| crystal | symmetry | method | scattering efficiency of the strongest Raman line above 50 cm⁻¹ in HSE06 [10⁻⁹ per cm and steradian] | scattering efficiency of all the Raman lines above 50 cm⁻¹, longitudinal ones aside, in HSE06 [10⁻⁹ per cm and steradian] | share of the strongest Raman line in the spectrum's area, in HSE06 [%] | highest vibration at Γ, without the longitudinal shift, in HSE06 [cm⁻¹] | measured |
|---|---|---|---|---|---|---|---|
| monocalcium aluminate (CaAl<sub>2</sub>O<sub>4</sub>) | No. 11 | DFT-HSE06 | 7.3 | 48.0 | 15 | 751 | - |
| ordered HgAs<sub>1.5</sub>P<sub>0.5</sub> | No. 4 | DFT-HSE06 | 2714.8 | 14525.8 | 19 | 385 | - |
| potassium trifluorostannate(II) (KSnF<sub>3</sub>) | No. 62 | DFT-HSE06 | 17.4 | 116.5 | 15 | 486 | - |
| BaZnPF | No. 129 | DFT-HSE06 | 217.3 | 815.0 | 27 | 321 | - |
| NaBaH<sub>3</sub> | No. 62 | DFT-HSE06 | 216.2 | 715.6 | 30 | 1036 | - |
| germanium monoselenide (GeSe) | No. 36 | HSE06+D3 | 18789.4 | 70866.5 | 27 | 219 | GeSe (gamma, hexagonal layered, P63mc): highest zone-centre phonon 269 cm⁻¹ (Raman spectroscopy) |